Computed values

wurtzite-derived ZnSiN₂ by HSE -> calculated band gap 4.85 eV
Tl4GeS4 in Cc by HSE -> calculated band gap 2.32 eV [lab value: Tl4GeS4 (phase not stated): band gap = 2.1 eV]
hexagonal NaAuTe in No. 194 by r²SCAN -> calculated band gap 0.00 eV
monoclinic Ba₂Bi₂O₅ in No. 14 by DD-r2SCANH with spin-orbit coupling -> calculated band gap 3.35 eV
Ba3NiO4 in R3c by HSE -> calculated band gap 3.57 eV
monoclinic Li₄MnSn₂Se₇ in No. 9 by HSE -> calculated band gap 2.47 eV
orthorhombic ZrTa₂C₃ in No. 71 by r²SCAN -> calculated band gap 0.00 eV
monoclinic Cu₂MoO₅ in No. 12 by HSE -> calculated band gap 3.12 eV
tetragonal Ca₂Ga₇Ge in No. 115 by r²SCAN -> calculated band gap 0.00 eV
orthorhombic Sc₂NiS in No. 63 by r²SCAN -> calculated band gap 0.00 eV
orthorhombic Hg₂SiO₄ in No. 62 by HSE -> calculated band gap 1.90 eV
monoclinic FeSb₄ in No. 12 by HSE -> calculated band gap 0.00 eV
rhombohedral CdInPS in No. 160 by G0W0 with spin-orbit coupling -> calculated band gap 1.61 eV
monoclinic Sc₄Te₅S in No. 12 by HSE -> calculated band gap 0.00 eV
rhombohedral NaYS₂ in No. 166 by TASK -> calculated band gap 3.51 eV [lab value: NaYS2 (R-3m): band gap = 4.01 eV (doped, band edge in photoluminescence excitation)]
tetragonal Cu₂CdSiSe₄ in No. 121 by an optimally tuned hybrid with spin-orbit coupling -> calculated band gap 1.65 eV
Cd2GeO4 in R-3 by HSE -> calculated band gap 2.84 eV [lab value: Cd2GeO4 (amorphous): optical gap = 3.4 eV]
Ca4Bi2O in I4/mmm by HSE -> calculated band gap 1.45 eV
hexagonal Ca₃GaN₃ in No. 176 by DD-RSH-CAM with spin-orbit coupling -> calculated band gap 2.17 eV
cubic Sc₄IrIn₃ in No. 229 by r²SCAN -> calculated band gap 0.00 eV
tetragonal K₅CuI₄ in No. 139 by HSE -> calculated band gap 2.28 eV
trigonal Cd₅Se₄S in No. 156 by HSE -> calculated band gap 1.55 eV
orthorhombic Ba₅Ga₆O₁₄ in No. 36 by DD-RSH-CAM with spin-orbit coupling -> calculated band gap 6.33 eV
orthorhombic LiN in No. 71 by HSE -> calculated band gap 0.00 eV
α-B2O3 in P3121 by r²SCAN -> calculated band gap 7.35 eV [lab value: band gap = 9.0 eV (α, hexagonal)]
monoclinic Cu₂In₂Te₃S in No. 5 by HSE -> calculated band gap 1.02 eV
tetragonal Cs₂SbBr₅ in No. 107 by r2SCANh -> calculated band gap 3.44 eV
thortveitite-type Cd2As2O7 in C2/m by HSE -> calculated band gap 3.73 eV
trigonal Li₂HfP₂ in No. 164 by r2SCAN+rVV10 -> calculated band gap 0.00 eV
enargite-type Cu₃PS₄ by an optimally tuned hybrid with spin-orbit coupling -> calculated band gap 2.36 eV
rhombohedral La₃YO₆ in No. 148 by HSE -> calculated band gap 5.39 eV
B-type Tb₂O₃ by r²SCAN (remark: 4f levels left out) -> calculated band gap 4.52 eV [lab value: Tb2O3 (Ia-3): band gap = 3.7 eV]